First-principles data

[r2SCAN] MgCuF4 (P21/c, no. 14): volume = 11 Å³ per atom
[BEEF-vdW] TaRuPtNi (Pmmm, no. 47): volume = 15 Å³ per atom
[N12] LaAgBi2 (P4/nmm, no. 129) (remark: doubtful: it relaxed to a cell whose proportions differ from the given one's by over 8%): volume = 27 Å³ per atom
[optB88-vdW] SnGe3 (R3m), -0.5% biaxial strain in the (0001) plane: volume = 27 Å³ per atom
[PBEsol] Ta2WRu (Fm-3m): volume = 16 Å³ per atom
[MACE-MPA-0 (machine-learned potential)] HgAl4As4S (R3m, no. 160): volume = 24 Å³ per atom
[PET-MAD-S 1.6+D3(BJ) (machine-learned potential)] rhombohedral MoS2, pressurized to 4 GPa: volume = 17 Å³ per atom; vs experimental value: MoS2 (R3m) at ambient pressure: volume 17.73 Å³/atom (diffraction)
[vdW-DF-cx] LiYTe2 (P4/mmm, no. 123): volume = 28 Å³ per atom